Benchmark for KLiSe (P4/nmm)

Lattice constant a. Calculations give 4.494 Å with r2SCAN and 4.458 Å with PBEsol. Experiment gives 4.517 Å (Guinier X-ray powder diffraction).

Lattice constant c. Calculations give 7.215 Å with r2SCAN and 7.187 Å with PBEsol. In the lab it is 7.241 Å (Guinier X-ray powder diffraction).

Volume. Calculations give 24.23 Å³/atom with SCAN, 24.37 Å³/atom with r2SCAN, 23.91 Å³/atom with r2SCAN+rVV10, 22.45 Å³/atom with LDA, 24.45 Å³/atom with vdW-DF-cx, 22.26 Å³/atom with PBEsol+D3(BJ), 23.61 Å³/atom with r2SCAN+D3(BJ), 23.77 Å³/atom with PET-OMAD-S (machine-learned potential), 23.8 Å³/atom with PBEsol, 23.28 Å³/atom with PET-OMat-S+D3(BJ) (machine-learned potential), 24.41 Å³/atom with HSE06, 24.9 Å³/atom with PBE, 24.09 Å³/atom with PBE+D4 and 25.88 Å³/atom with vdW-DF. Experiment gives 24.62 Å³/atom (diffraction).